{"formula": "perovskite ThTaN3", "xc": "DFT-r2SCAN", "volume [Å³ per atom]": 13}
{"formula": "ScMn6In6", "sg": "Immm", "xc": "DFT-r2SCAN", "volume [Å³ per atom]": 19}
{"formula": "BeGaF5", "sg": "C2/c", "xc": "DFT-r2SCAN", "volume [Å³ per atom]": 12}
{"formula": "NpVI6", "sg": "P-31m", "xc": "r²SCAN+U+rVV10", "volume [Å³ per atom]": 40}
{"formula": "SrScBi3", "sg": "Pbcm", "xc": "r²SCAN+rVV10", "volume [Å³ per atom]": 32}
{"formula": "C13H9BrOS", "sg": "P21", "xc": "r²SCAN+rVV10", "volume [Å³ per atom]": 11}
{"formula": "RbAs", "sg": "P212121", "xc": "r²SCAN+rVV10", "volume [Å³ per atom]": 34, "observed": "volume 34.27 Å³/atom (diffraction)"}
{"formula": "NaCo5S8", "sg": "C2/m", "xc": "DFT-r2SCAN", "volume [Å³ per atom]": 16}
{"formula": "Y3Ir2Al3", "sg": "Pnma", "xc": "DFT-r2SCAN", "volume [Å³ per atom]": 21}
{"formula": "Y4Sc3Pd2", "sg": "C2/m", "xc": "DFT-r2SCAN", "volume [Å³ per atom]": 26}
{"formula": "La2GdO3", "sg": "P-3m1", "xc": "DFT-r2SCAN", "volume [Å³ per atom]": 16}
{"formula": "C5H5NO2", "sg": "P212121", "xc": "r²SCAN+rVV10", "volume [Å³ per atom]": 9, "observed": "volume 10.00 Å³/atom (298 K, diffraction)"}